| Compound | Space group | System | Method | Remark | Result | lab value |
|---|---|---|---|---|---|---|
| Ge3SiO8 | Cmmm | +1.5% biaxial strain in the (100) plane | rigid-ion Morse (force field) | - | strain energy 7.485 meV atom⁻¹; mean in-plane normal stress in the tension-positive convention 8.527 GPa | - |
| monoclinic YInGa2O6 | Cm, #8 | -2.4% uniaxial strain along [100] | GGA-PBE | - | longest Ga–neighbour distance in the first coordination sphere 2.182 Å; mean lateral strain ε_lat 0.675 % | - |
| hexagonal tantalum diboride (TaB2) | P6_3/mmc, #194 | - | r²SCAN+rVV10 | - | bulk elastic modulus 298 GPa | TaB2 (AlB2-type hexagonal, P6/mmm): bulk modulus = 336.3 GPa (powder, equation of state from high-pressure X-ray diffraction) |
| RbAg2SbTe4 | I-42m | - | GGA-PBEsol | doubtful | mean density of states in a window of roughly ±0.2 eV centred on EF 0.083 states/eV per atom | - |
| HfTiGe2O8 | Immm | - | r²SCAN | without LO-TO splitting | highest optical phonon frequency at Γ 841 cm^-1 | - |
| rhombohedral PbFe2HfO6 | R32, #155 | - | r²SCAN | - | atomic volume 11.7 Å3/atom | - |
| rhombohedral ordered In0.5Ga0.5P0.5Sb0.5 | R3m, #160 | on the lattice of InGaAsSb | optB88-vdW | without LO-TO splitting | highest optical phonon frequency at Γ 293 cm^-1 | - |
| magnesium diiodide (MgI2) | - | ultrathin sheet | HSE | - | E_vac − E_CBM 2.42 eV | - |
| HfMoN2 | P4/mmm | - | AM05 | - | atomic volume 10.7 Å3/atom | - |
| rhombohedral nickel monoxide (NiO) | R-3m, #166 | +3% uniaxial strain along [11-20] | LDA | - | magnetization M 0.00 μB/atom | - |
| tetragonal La2CuSi | P4/mmm, #123 | - | revPBE+D3(BJ) | - | mean density of states in a window of roughly ±0.2 eV centred on EF 0.761 states/eV per atom; mean Fermi velocity ⟨vF⟩ 3.410 10⁵ m/s | - |
| trigonal NbSi3C4 | P3m1, #156 | - | GGA-PBEsol | - | E_f -0.02 eV atom⁻¹ | - |